First-principles data

Formula; Symmetry; System; lab value; Method; Remark; Result
Hf3TiNb2N6; C2/m; (100) surface, 6.7 Å film; -; GGA-PBE; -; work function 2.5 eV
Mg2Sn; -; (111) surface slab, ≈12 Å thick, Mg → Hg substitution at the outermost Mg sites; -; PW91; -; density of states within about 0.2 eV of the Fermi level 0.155 states/eV per atom
θ-TaN; P-6m2, no. 187; (11-20) facet, 7.3 Å slab; TaN (phase not stated): work function = 4.3 eV (film, approximate, gate metal); GGA-PBEsol; -; work function 4.5 eV
HfPtS4; P2/m; sheet, 1 layer; -; GGA-PBEsol; doubtful: the cell's symmetry or starting geometry may have kept it from a lower structure; mean electron mass 0.36 m_e
B2 IrAl; Pm-3m; -; -; DFT-LDA; -; volume 13 Å³/atom
In; Im-3m, no. 229; -; -; r²SCAN; -; "density of states within about 0.2 eV of the Fermi level 0.459 states/eV per atom; mean Fermi velocity 15.45 10⁵ m/s"
L11 NiCu; -; (10-10) facet, 4.3 Å slab; -; GGA-PBEsol; -; work function 5.0 eV
AgSnSe2; R-3m; Ti substituting for Sn, 25% Ti; -; revPBE+SOC; -; density of states within about 0.4 eV of the Fermi level 0.302 states/eV per atom
GeSiO4; P2_1, no. 4; (001) facet, 7.1 Å slab; -; GGA-PBE; -; ionization energy 8.1 eV
Heusler LiPd2Ge; Fm-3m, no. 225; neutral palladium vacancy (V_Pd), 32-atom supercell, referenced to the pure elements; -; DFT-LDA; doubtful: it includes the strain energy of another functional's geometry; defect formation energy 0.9 eV
ScAl2BiO6; R3; -; -; GGA-PBEsol; -; "elastic constant C33 243.1 GPa; elastic constant C44 89.55 GPa; highest zone-centre vibration of the computed cell 716.4 cm⁻¹; energy of mixing from Sc3BiO6 and Al3BiO6 in the R3 structure -38.27 meV/atom; Poisson's ratio (Hill average) 0.260; longitudinal speed of sound in a polycrystal 6.778 km/s"
SrSnP; P4/nmm, no. 129; (100) facet, 10.8 Å slab; -; GGA-PBEsol; -; surface energy 0.7 J/m2
ZrNi4As2; P42/mnm; Al substituting for Ni, 12.5% Al; -; GGA-PBE; -; density of states within about 0.4 eV of the Fermi level 0.564 states/eV per atom
SnSi2Ge3; P3m1, no. 156; -; -; PET-OMat-S (machine-learned potential); without LO-TO splitting; top optical phonon 377 cm-1
chalcopyrite CuInS2; -; lead substituting for copper (Pb_Cu), 1 in every 8 substituted; -; PET-OMat-S+D3(BJ) (machine-learned potential); -; substitution energy 1.2 eV
zinc blende AlAs; -; (110) facet, 8.1 Å slab; AlAs (F-43m): electron affinity = 3.5 eV (approximate value); GGA-PBEsol; -; electron affinity 4.3 eV
InAl2P3; I-4m2; (100) surface, 5.9 Å film; -; PET-OMat-S+D3(BJ) (machine-learned potential); -; surface energy 1.1 J/m2
ZrTi4N5; Immm, no. 71; -; -; SevenNet-l3i5 (machine-learned potential); -; volume 10 Å³/atom
CsI3; Pnma, no. 62; (001) facet, 5.2 Å slab; bulk CsI3 (Pnma): band gap = 1.79 eV (single crystal); HSE06@PBE; -; calculated band gap 3.0 eV
AlIn3N4; P3m1; -; -; RPBE; doubtful: the cell and its end members may not have kept one structure; energy of mixing from AlN and InN in the P63mc structure 94.34 meV/atom
1T-NbS2; -; neutral niobium vacancy (V_Nb), 27-atom supercell at +1% (0001) epitaxial strain; -; PBE+D3(BJ); -; "mean outward shift of the defect site's first shell of neighbours -0.026 Å; largest shift of a host atom 0.118 Å"
InGaZnO4; R3m, no. 160; (11-20) facet, 4.9 Å slab; -; DFT-LDA; doubtful: the cells may differ in a second way, such as a distortion that only some of them made, so their differences needn't come from the stated change; surface energy 1.4 J/m2
Au3AgCu2Sn2; Pm; -; -; WC; -; energy of formation 0.0 eV/atom
NaMnSb; P4/nmm, no. 129; iron substituting for manganese (Fe_Mn), 1 in every 8 substituted; -; GGA-PBEsol; -; "lattice constant a 4.287 Å; lattice constant c 7.390 Å; mean distance from the doped site to its 4 nearest neighbours 2.630 Å; change in volume per atom -1.486 %"
BiInO3; R32, no. 155; neutral indium vacancy (V_In), 30-site supercell; -; r²SCAN; doubtful; "net spin moment of the cell 0.125 μB; largest spin moment on one atom 0.018 μB"
CoFe; P2_1/m, no. 11; (010) facet, 11.8 Å slab; -; WC; doubtful: it includes the strain energy of another functional's geometry; surface energy 2.7 J/m2
CuAu-ordered AlGaN2; P-4m2, no. 115; germanium substituting for nitrogen (Ge_N), 1 in every 16 substituted; -; DFT-LDA; -; "calculated widest gap near the Fermi level 1.059 eV; calculated gap between filled and empty levels 0.000 eV"
anti-CdCl2-type Cs2O; -; (11-20) facet, 4.1 Å slab; -; GGA-PBEsol; -; surface energy 0.1 J/m2
PbSnTe2; C2/m; (010) surface, 9.2 Å film; -; GGA-PBE; -; "mean distance to the nearest neighbour 3.027 Å; distance between the film's outermost nuclei 7.142 Å; shortest distance between two atoms 2.990 Å"
CdHgI4; P-4m2, no. 115; -; -; PBE+D4; -; "calculated widest gap near the Fermi level 1.436 eV; calculated gap between filled and empty levels 1.436 eV"
In5NP3As; Imm2, no. 44; -; -; r²SCAN; -; "lattice constant a 4.093 Å; lattice constant b 4.093 Å; lattice constant c 28.47 Å; density 5.264 g/cm³; mean distance to the nearest neighbour 2.467 Å; shortest distance between two atoms 2.281 Å"
In2AlP2Sb; Imm2; (010) surface, 8.5 Å film; -; PET-OMat-S (machine-learned potential); -; surface energy 0.5 J/m2